| Formula | Symmetry | System | Functional | Remark | Result | observed |
|---|---|---|---|---|---|---|
| BaLaCuS3 | No. 62 | - | DFT (PBEsol) | - | calculated largest spacing between adjacent energy levels near the Fermi level 0.963 eV; calculated E_LUMO − E_HOMO 0.963 eV | - |
| Mg2Cd2ZnS5 | No. 8 | Ga on the Cd site (site 1 of 2), 16.7% Ga | HSE06 hybrid DFT | - | calculated largest spacing between adjacent energy levels near the Fermi level 2.761 eV; calculated E_LUMO − E_HOMO 0.000 eV | - |
| InGaPAs | No. 3 | neutral vacancy on the P sublattice (site 1 of 2), 24-atom cell | DD-r2SCANH | doubtful: the run may have ended in a false, metastable or unconverged electronic or spin state | calculated largest spacing between adjacent energy levels near the Fermi level 0.607 eV; calculated E_LUMO − E_HOMO 0.000 eV; total magnetic moment per cell 0.000 Bohr magnetons; maximum spin magnetic moment on a single atom 0.000 Bohr magnetons | - |
| K2NiF4-type dibarium stannate | - | Cu on the Sn site, 1 in 5 | HSE06 hybrid DFT | - | calculated largest spacing between adjacent energy levels near the Fermi level 2.647 eV; calculated E_LUMO − E_HOMO 1.414 eV; total magnetic moment per cell 1 Bohr magnetons; maximum spin magnetic moment on a single atom 0.570 Bohr magnetons | - |
| GeSi7 | No. 31 | - | HSE06 hybrid DFT | - | calculated largest spacing between adjacent energy levels near the Fermi level 1.109 eV; calculated E_LUMO − E_HOMO 1.109 eV | - |
| laurionite-type BaHOI | - | Y on the Ba site, 1 in 8 | DFT (PBEsol) | - | calculated largest spacing between adjacent energy levels near the Fermi level 3.442 eV; calculated E_LUMO − E_HOMO 0.018 eV | - |
| Ba6Ni5O15 | No. 155 | Au on the Ni site (site 2 of 3), 1 in 5 | HSE06 hybrid DFT | doubtful | calculated largest spacing between adjacent energy levels near the Fermi level 1.655 eV | - |
| TiVO4 | No. 29 | Al on the vanadium site, 1 in 8 | optPBE-vdW | doubtful: the cells may differ in a second way, such as a distortion that only some of them made, so their differences needn't come from the stated change | calculated largest spacing between adjacent energy levels near the Fermi level 1.671 eV; calculated E_LUMO − E_HOMO 0.102 eV | - |
| Cs2NiCl5 | No. 107 | - | N12 | - | calculated largest spacing between adjacent energy levels near the Fermi level 0.522 eV; calculated E_LUMO − E_HOMO 0.522 eV | - |
| andalusite (Al2SiO5) | - | As on the Al site (5-fold site), 1 in 16 | MS-PBEl | - | calculated largest spacing between adjacent energy levels near the Fermi level 3.328 eV; calculated E_LUMO − E_HOMO 3.328 eV | undoped Al2SiO5 (andalusite, Pnnm): band gap 9.2 eV (300 K, normal-incidence specular reflectance) |
| Ga2Te2BrI | No. 8 | neutral Te on the I site, 36-atom cell | vdW-DF2 | doubtful | calculated largest spacing between adjacent energy levels near the Fermi level 0.301 eV | - |
| Na3VO3S | R3c | - | WC | - | calculated largest spacing between adjacent energy levels near the Fermi level 3.033 eV; calculated E_LUMO − E_HOMO 3.033 eV | - |
| wurtzite-stannite MgCu2SiS4 | - | B on the Si site, 1 in 4 | PBEsol+D3(BJ) | - | calculated largest spacing between adjacent energy levels near the Fermi level 1.902 eV; calculated E_LUMO − E_HOMO 0.000 eV | undoped MgCu2SiS4 (orthorhombic, Pmn21): band gap 3.2 eV |
| MgCd3Te4 | No. 121 | - | TASK | - | calculated largest spacing between adjacent energy levels near the Fermi level 2.508 eV; calculated E_LUMO − E_HOMO 2.508 eV | - |
| fergusonite lanthanum orthoniobate | - | Fe on the Nb site, 1 in 4 | HSE06 hybrid DFT | doubtful | calculated largest spacing between adjacent energy levels near the Fermi level 2.275 eV | LaNbO4 (C2/c): optical gap 4.35 eV (from a fit that allows for excitons, at an unstated temperature, by diffuse reflectance, on a powder) |
| β-bismuth orthotantalate | - | Ru on the Ta site (site 1 of 2), 1 in 4 | HISS | - | calculated largest spacing between adjacent energy levels near the Fermi level 2.674 eV; calculated E_LUMO − E_HOMO 2.674 eV; total magnetic moment per cell 3 Bohr magnetons | undoped BiTaO4 (P-1): band gap 2.77 eV (powder, UV-visible diffuse reflectance) |
| CsMgH3 | R-3m | - | HSE06 hybrid DFT | - | calculated largest spacing between adjacent energy levels near the Fermi level 3.663 eV; calculated E_LUMO − E_HOMO 3.663 eV | - |
| CaTiO3 | R-3 | - | HSE12s | - | calculated largest spacing between adjacent energy levels near the Fermi level 5.858 eV; calculated E_LUMO − E_HOMO 5.858 eV | CaTiO3 (Pnma): band gap 3.4 eV (n-type) |
| In3Al2N5 | R-3m | neutral In vacancy (site 2 of 2), 40-atom cell | HSE06 hybrid DFT | - | calculated largest spacing between adjacent energy levels near the Fermi level 2.025 eV; calculated E_LUMO − E_HOMO 0.000 eV; total magnetic moment per cell 3 Bohr magnetons; maximum spin magnetic moment on a single atom 0.188 Bohr magnetons | Al0.40In0.60N (alloy, P63mc): optical gap 2.3 eV (film, 298 K, apparent gap, high residual carrier concentration, optical transmittance) |
| Te2Se | - | neutral Se on the Te site (3-fold site) in a sheet, 48-atom cell | DFT (PBEsol) | - | calculated largest spacing between adjacent energy levels near the Fermi level 0.707 eV; calculated E_LUMO − E_HOMO 0.707 eV | - |
| GaAl7P7As | No. 8 | Si on the Al site (site 5 of 7), 3.57% Si | HSE06 hybrid DFT | - | calculated largest spacing between adjacent energy levels near the Fermi level 2.101 eV; calculated E_LUMO − E_HOMO 0.000 eV | - |
| Ga8TeSe5S2 | No. 6 | neutral vacancy on the Ga sublattice (site 5 of 8), 32-atom cell | r2SCAN+D3(BJ) | - | calculated largest spacing between adjacent energy levels near the Fermi level 1.193 eV; calculated E_LUMO − E_HOMO 0.000 eV | - |
| CaSn2S5 | No. 59 | neutral vacancy on the S sublattice (4-fold site), 32-atom cell | r2SCAN+D3(BJ) | - | calculated largest spacing between adjacent energy levels near the Fermi level 1.338 eV; calculated E_LUMO − E_HOMO 1.338 eV | - |
| Ba2TiPbO6 | Fm-3m | N substituting for O, 1 in 18 | RS-DDH | - | calculated largest spacing between adjacent energy levels near the Fermi level 0.693 eV; calculated E_LUMO − E_HOMO 0.000 eV; total magnetic moment per cell 1 Bohr magnetons; maximum spin magnetic moment on a single atom 0.668 Bohr magnetons | - |
| Mg2Pb2SnS5 | No. 12 | Na on the Mg site, 1 in 6 | TASK | - | calculated largest spacing between adjacent energy levels near the Fermi level 1.006 eV; calculated E_LUMO − E_HOMO 0.000 eV | - |
| Zr6Si2O15F | No. 1 | close pair | r2SCAN meta-GGA | - | calculated largest spacing between adjacent energy levels near the Fermi level 3.690 eV; calculated E_LUMO − E_HOMO 0.131 eV | - |
| BaYCuS3 | No. 63 | Zn on the Cu site, 1 in 6 | AM05 | - | calculated largest spacing between adjacent energy levels near the Fermi level 1.181 eV; calculated E_LUMO − E_HOMO 0.000 eV | - |
| GaAl3Sb4 | No. 156 | - | MVS | - | calculated largest spacing between adjacent energy levels near the Fermi level 1.545 eV; calculated E_LUMO − E_HOMO 1.545 eV | - |
| ilmenite NiTiO3 | R-3 | - | PBEsol+U | not the ground state | calculated largest spacing between adjacent energy levels near the Fermi level 2.929 eV; calculated E_LUMO − E_HOMO 2.929 eV | - |
| metacinnabar (mercury(II) sulfide) | - | - | HSE06 hybrid DFT | - | calculated largest spacing between adjacent energy levels near the Fermi level 0.379 eV; calculated E_LUMO − E_HOMO 0.379 eV | HgS (F-43m): optical gap 0.54 eV (film, absorption edge from transmission and reflection) |
| Sc2I3 | No. 12 | Ti on the Sc site (4-fold site), 25% Ti | r2SCANh | - | calculated largest spacing between adjacent energy levels near the Fermi level 0.894 eV; calculated E_LUMO − E_HOMO 0.894 eV; total magnetic moment per cell 1 Bohr magnetons; maximum spin magnetic moment on a single atom 1.090 Bohr magnetons | - |
| AgNCO | No. 148 | neutral C on the N site, 24-atom cell | r2SCAN meta-GGA | - | calculated largest spacing between adjacent energy levels near the Fermi level 2.255 eV; calculated E_LUMO − E_HOMO 0.365 eV | - |